Simulation summary

Q: What does r2SCAN+U give for CrO6OsSr2 in P21/m?
A: The volume is 11.9 A^3/atom.

Task: estimate the r2SCAN result for Ge2VN4 in P63/mmc.
Answer: volume 11.2 A^3/atom

Task: estimate the r2SCAN result for MnNiAl2 in P4/mmm.
Answer: volume 12.8 A^3/atom

Q: What does r2SCAN give for K3Mn4Ta3O17 in P3m1?
A: The volume is 11.2 A^3/atom.

Q: What does r2SCAN+rVV10 give for Ga2Ni3Sb4 in P21/m?
A: The volume is 18.5 A^3/atom.

Task: estimate the r2SCAN result for V2Cr3Si in P-3m1.
Answer: volume 12.6 A^3/atom

Q: What does r2SCAN give for orthorhombic CoTe2?
A: The volume is 22.4 A^3/atom.
Experiment gives it a volume of 21.60 Å³/atom (diffraction).

Q: What does HSE06 give for Na15Zr8ClO24 in Cm?
A: The volume is 12.9 A^3/atom.

Task: estimate the r2SCAN result for S3Tm2 in P2/m.
Answer: volume 28.3 A^3/atom
Measurements on S3Tm2 (R-3c) find a volume of 24.11 Å³/atom (diffraction).

Task: estimate the r2SCAN result for AlN3Nb2 in R-3m.
Answer: volume 9.9 A^3/atom

Task: estimate the r2SCAN+rVV10 result for orthorhombic BaSi2.
Answer: volume 28.9 A^3/atom
Experimentally, it has a volume of 29.03 Å³/atom (diffraction).

Q: What does r2SCAN give for As4BaGe2Rh2 in P-3m1?
A: The volume is 20.5 A^3/atom.

Task: estimate the r2SCAN+rVV10 result for HfZrSnO6 in P21/c.
Answer: volume 11.7 A^3/atom

Q: What does r2SCAN+rVV10 give for CrFeTe5 in Pnnm?
A: The volume is 26.5 A^3/atom.

Q: What does r2SCAN+rVV10 give for LaNbSe4 in I-42m?
A: The volume is 29.7 A^3/atom.

Q: What does r2SCAN give for Ba3P3Ru in C2/m?
A: The volume is 31.0 A^3/atom.

Q: What does r2SCAN give for Sr4O2(SO4)S in P1?
A: The volume is 17.9 A^3/atom.

Q: What does r2SCAN give for Be5Se2Te3 in I-4m2?
A: The volume is 20.4 A^3/atom.

Task: estimate the r2SCAN+rVV10 result for Ag3ScZrTe5 in C2/m.
Answer: volume 28.5 A^3/atom

Q: What does r2SCAN give for BaO6PdSc2 in Cmcm?
A: The volume is 15.7 A^3/atom.

Task: estimate the r2SCAN+U result for Cr2O5 in C2/m.
Answer: volume 15.0 A^3/atom

Task: estimate the r2SCAN+rVV10 result for AsF5 in I4/m.
Answer: volume 12.2 A^3/atom
Experiment gives AsF5 (P63/mmc) a volume of 15.42 Å³/atom (diffraction).

Task: estimate the PBEsol result for Fe4Nb5Pd in C2/m.
Answer: volume 14.3 A^3/atom

Q: What does r2SCAN give for Cr4S12VW in Amm2?
A: The volume is 18.3 A^3/atom.

Task: estimate the r2SCAN result for YRuVO6 in P-1.
Answer: volume 11.4 A^3/atom

Task: estimate the r2SCAN result for C4TaTc4Zr3 in Pma2.
Answer: volume 13.2 A^3/atom

Q: What does r2SCAN give for Co3Mg3Sc2 in P-3m1?
A: The volume is 17.5 A^3/atom.

Q: What does r2SCAN give for NNi9 in C2/m?
A: The volume is 10.2 A^3/atom.

Q: What does r2SCAN give for B2Mo7 in Pmmm?
A: The volume is 13.6 A^3/atom.

Task: estimate the r2SCAN+rVV10 result for Ac3BiS3 in R3c.
Answer: volume 29.1 A^3/atom

Q: What does r2SCAN+rVV10 give for MgO6SnZr2 in Pc?
A: The volume is 12.3 A^3/atom.

Task: estimate the r2SCAN+rVV10 result for NbS4W in Pm.
Answer: volume 18.7 A^3/atom